Calculated properties

| formula | symmetry | system | lab value | method | result |
|---|---|---|---|---|---|
| potassium sodium chloride (K$_4$NaCl$_5$) | I4/m | under an applied pressure of 4 GPa | - | DFT-PBE | lattice constant a 9.348 Å; lattice constant c 5.951 Å; density 2.277 g/cm³; mean distance to the nearest neighbour 2.861 Å; shortest distance from Na to its first shell of neighbours 2.779 Å; longest distance from Na to its first shell of neighbours 2.976 Å |
| GeSb2Te4 | R-3m | +1% biaxial strain in the (0001) plane | unstrained GeSb2Te4 (stable, layered, R-3m): a = 4.24, c = 41.125 Å, density 6.467 g/cm³ (calculated from lattice parameters) | DFT-PBEsol | lattice constant a 4.289 Å; lattice constant c 38.36 Å; density 6.739 g/cm³; mean distance to the nearest neighbour 2.991 Å; shortest distance from Te to its first shell of neighbours 2.943 Å; longest distance from Te to its first shell of neighbours 3.247 Å |
| vacancy-ordered double perovskite SnK$_2$Br$_6$ | Fm$\bar{3}$m | - | a = 10.5 Å (J1_1 (K2PtCl6 type), diffraction); SnK2Br6 (phase not stated): density 3.783 g/cm³ | DFT-PBE | lattice constant a 10.85 Å; density 3.514 g/cm³; mean distance to the nearest neighbour 2.910 Å; shortest distance from Sn to its first shell of neighbours 2.645 Å; longest distance from Sn to its first shell of neighbours 2.645 Å |
| ruthenium tungsten oxide (RuWO$_5$) | Amm2 | +0.75% (100) biaxial strain | - | DFT-PBEsol | lattice constant a 3.724 Å; lattice constant b 3.933 Å; lattice constant c 12.37 Å; density 6.688 g/cm³; mean distance to the nearest neighbour 1.883 Å; shortest distance from O to its first shell of neighbours 1.794 Å |
| CdZnSSe | Pmm2 | - | - | DFT-PBE | lattice constant a 4.073 Å; lattice constant b 4.123 Å; lattice constant c 5.880 Å; density 4.857 g/cm³; mean distance to the nearest neighbour 2.463 Å |
| orthorhombic CaBr$_2$ | - | +1.2% (100) biaxial strain | CaBr2 (Pnnm): a = 6.584, b = 6.871, c = 4.342 Å (diffraction, on the paper's own axes); unstrained CaBr2 (Pnnm): density 3.38 g/cm³ (298 K) | DFT-PBEsol | lattice constant a 6.414 Å; lattice constant b 6.933 Å; lattice constant c 4.356 Å; density 3.427 g/cm³; mean distance to the nearest neighbour 2.881 Å; shortest distance from Ca to its first shell of neighbours 2.881 Å |
| Pd-Ni compound PdNi$_3$ | P4/mmm | - | - | DFT-PBEsol | lattice constant a 2.576 Å; lattice constant c 6.949 Å; density 10.17 g/cm³; mean distance to the nearest neighbour 2.463 Å |
| LiSbTe$_2$ | R$\bar{3}$m | -2% (0001) biaxial strain | - | DFT-PBE | lattice constant a 4.255 Å; lattice constant c 21.48 Å; density 5.678 g/cm³; mean distance to the nearest neighbour 3.021 Å; shortest distance from Sb to its first shell of neighbours 3.078 Å; longest distance from Sb to its first shell of neighbours 3.078 Å |